## tetragonal Rh$_{6}$SbTa (P4/mmm, #123), superlattice period 2 + 2
r2SCAN meta-GGA results
cell volume per atom: 14.8 A^3/atom

## orthorhombic AlGaLa$_{2}$Mg$_{2}$Y$_{2}$ (Pma2, #28), superlattice period 2 + 2
r2SCAN meta-GGA results
cell volume per atom: 27.2 A^3/atom

## tetragonal CaF$_{4}$Sr (P4/mmm, #123), superlattice period 1 + 1
r2SCAN meta-GGA results
cell volume per atom: 14.8 A^3/atom

## xenotime-type O$_{4}$PSc
HSE06 hybrid DFT results
cell volume per atom: 10.5 A^3/atom
experimental value: volume 10.43 Å³/atom (diffraction)

## orthorhombic Ba$_{4}$GaHg$_{3}$ (Pmm2, #25)
HSE06 hybrid DFT results
cell volume per atom: 38.2 A^3/atom

## trigonal CuMnNaSeTe (P3m1, #156), superlattice period 2 + 2
SevenNet-0 (machine-learned potential) results
cell volume per atom: 23.8 A^3/atom

## orthorhombic C$_{2}$NbSi (Pmc2$_{1}$, #26)
DFT (PBEsol) results
cell volume per atom: 11.6 A^3/atom

## 3C-CSi
r2SCAN meta-GGA results
cell volume per atom: 10.3 A^3/atom
experimental value: volume 10.35 Å³/atom (diffraction)

## CsCl-type MnNi
r2SCAN meta-GGA results
cell volume per atom: 12.4 A^3/atom
experimental value: volume 13.23 Å³/atom (diffraction)

## Y6ZnCdN2 (P4/mmm), 1 + 1 superlattice
DFT (PBEsol) results
cell volume per atom: 20.9 A^3/atom

## monoclinic BCNi$_{2}$ (C2/m, #12), superlattice period 2 + 2
MS-B86bl results
cell volume per atom: 8.1 A^3/atom

## monoclinic RuSiTe$_{4}$ (P2$_{1}$/c, #14), superlattice period 1 + 1
BEEF-vdW results
cell volume per atom: 25.9 A^3/atom

## tetragonal Mn$_{4}$Pt (I4/m, #87)
r2SCAN meta-GGA results
remark: not the ground state; doubtful
cell volume per atom: 11.5 A^3/atom

## TaNi3Ga2 (P4/mmm)
DFT (PBEsol) results
cell volume per atom: 12.5 A^3/atom

## CdZn2Bi2 (P-3m1)
r2SCAN meta-GGA results
cell volume per atom: 26.0 A^3/atom

## YLuTa2S8 (P2/m), 1 + 1 superlattice
BEEF-vdW results
cell volume per atom: 24.7 A^3/atom

## cubic Fe$_{6}$GeSi (Pm-3, #200), superlattice period 1 + 1
r2SCAN meta-GGA results
cell volume per atom: 12.0 A^3/atom

## tetragonal AlFe$_{4}$GaTi$_{2}$ (P4/mmm, #123), superlattice period 1 + 1
DFT (PBEsol) results
cell volume per atom: 12.0 A^3/atom

## orthorhombic AsCa$_{2}$Cu$_{2}$Sb (Pmma, #51)
DFT (PBEsol) results
cell volume per atom: 21.1 A^3/atom

## CdTiAlGa (Pmm2), 2 + 2 superlattice
r2SCAN meta-GGA results
cell volume per atom: 16.7 A^3/atom

## La2Se3 (P21/m)
r2SCAN meta-GGA results
cell volume per atom: 30.6 A^3/atom

## tetragonal CsGa$_{2}$KPb$_{2}$ (P4mm, #99)
DFT (PBEsol) results
cell volume per atom: 33.9 A^3/atom

## orthorhombic PtRuV$_{2}$ (Pmmm, #47), superlattice period 1 + 1
LAK results
cell volume per atom: 14.2 A^3/atom

## wurtzite-derived Mg$_{2}$N$_{3}$P
DFT (PBEsol) results
cell volume per atom: 10.8 A^3/atom
experimental value: volume 10.87 Å³/atom (diffraction)

## Ca6Mg2CN (P4/mmm), 1 + 1 superlattice
DFT (PBEsol) results
cell volume per atom: 25.4 A^3/atom

## BaLu2O2 (I4/mmm)
r2SCAN meta-GGA results
cell volume per atom: 27.3 A^3/atom

## Pb2SeS (R-3m), 1 + 1 superlattice
r2SCAN meta-GGA results
cell volume per atom: 28.0 A^3/atom

## orthorhombic AlGaNi$_{3}$Ta (Pmmm, #47), superlattice period 2 + 2
DFT (PBEsol) results
cell volume per atom: 12.5 A^3/atom

## orthorhombic CrN (Pnma, #62)
DFT (PBEsol) results
cell volume per atom: 7.9 A^3/atom
experimental value: CrN (Fm-3m): volume 8.92 Å³/atom (diffraction)

## tetragonal SiTaTi (P4/mbm, #127), superlattice period 1 + 1
DFT (PBEsol) results
cell volume per atom: 15.4 A^3/atom

## tetragonal F$_{2}$La$_{2}$SSe (P4mm, #99), superlattice period 1 + 1
DFT (PBEsol) results
cell volume per atom: 19.2 A^3/atom

## VPdAu (Pmmm), 1 + 1 superlattice
rMS-RPBEl results
cell volume per atom: 14.8 A^3/atom